{"compound": "LiCu2SbS4", "space_group": "P-42m", "method": "DFT-HSE06", "atomic volume [Å³ per atom]": 20.1}
{"compound": "NaCu2VSe4", "space_group": "P1", "method": "r2SCAN+rVV10", "atomic volume [Å³ per atom]": 23.5}
{"compound": "BeB2CN4", "space_group": "I-4", "method": "DFT-r2SCAN", "atomic volume [Å³ per atom]": 6.0}
{"compound": "BaCr2F7", "space_group": "Cc", "method": "DFT-r2SCAN", "atomic volume [Å³ per atom]": 13.6}
{"compound": "Cs3TlSn4", "space_group": "R3m", "method": "DFT-PBE", "atomic volume [Å³ per atom]": 53.3}
{"compound": "KMo3S3", "space_group": "P63/m", "method": "r2SCAN+rVV10", "atomic volume [Å³ per atom]": 20.7}
{"compound": "Cs2AgInCl6 double perovskite", "space_group": "Fm-3m", "method": "DFT-PBE", "atomic volume [Å³ per atom]": 30.3, "measured": "volume 28.68 Å³/atom (213 K, diffraction)"}
{"compound": "Sn2(PO4)Cl", "space_group": "Ama2", "method": "r2SCAN+rVV10", "atomic volume [Å³ per atom]": 17.3, "measured": "volume 17.37 Å³/atom (diffraction)"}